Computed values

## rhombohedral Mn₂SSe₂ (space group R-3m)
HSE06 hybrid DFT results
maximum local spin moment: 4.155 μ_B

## monoclinic In₆PBi₂Sb₃ (space group Cm)
PET-OMat-S (machine-learned potential) results
remark: without LO-TO splitting
top zone-centre optical mode: 270 1/cm

## tetragonal Cd₄Sb₂Te (space group I4/mmm)
r2SCAN+D3(BJ)-ATM+SOC results
D(E) averaged from about 0.2 eV below to about 0.2 eV above E_F: 0.544 states/eV per atom

## rhombohedral Pt₃NiSe₈ (space group R-3m)
r2SCAN+rVV10 results
D(E) averaged from about 0.4 eV below to about 0.4 eV above E_F: 0.204 states/eV per atom

## B2 MnRh
MACE-MPA-0 (machine-learned potential) results
V/N: 14.2 Å³ per atom
experiment: volume = 14.20 Å³/atom (diffraction)

## hexagonal B₂Cl₃I₃ (space group P-6)
rev-vdW-DF2 results
computed bandgap: 2.54 eV

## Bi2O2Se (space group I4/mmm), -1.5% uniaxial strain along [100]
DFT (PBEsol) results
remark: doubtful: the result may have an error that comes from the set-up or the analysis
electron effective mass m*: 0.16 mₑ
experiment: unstrained Bi2O2Se (tetragonal anti-ThCr2Si2 type, I4/mmm): electron mass = 0.17 m_e (single crystal, in the basal plane, Shubnikov-de Haas)

## pyrochlore Sc₂Si₂O₇
SevenNet-l3i5 (machine-learned potential) results
V/N: 9.4 Å³ per atom
experiment: Sc2Si2O7 (C2/m): volume = 11.47 Å³/atom (diffraction)

## Ru2FeAl (space group Fm-3m), -0.8% biaxial strain in the (110) plane
HISS results
remark: not the ground state
D(E) averaged from about 0.2 eV below to about 0.2 eV above E_F: 0.497 states/eV per atom
spin polarisation in the vicinity of the Fermi level: 3.21 %
maximum local spin moment: 3.470 μ_B

## 1T-TiSe₂
rev-vdW-DF2 results
elastic constant C13: 15.87 GPa
elastic constant C33: 47.68 GPa
elastic constant C44: 17.61 GPa
polycrystalline Poisson's ratio ν (Hill average): 0.220
experiment: C33 = 39 GPa (trigonal, single crystal, inelastic neutron scattering), C44 = 14.3 GPa (trigonal, single crystal, inelastic neutron scattering)

## Rb2AgP (space group Cmcm)
PET-OMAD-S (machine-learned potential) results
remark: without LO-TO splitting
top zone-centre optical mode: 290 1/cm

## Co4CuAl3 (space group P4mm)
MS1 results
remark: doubtful: it includes the strain energy of another functional's geometry
ΔE_f: -0.31 eV/atom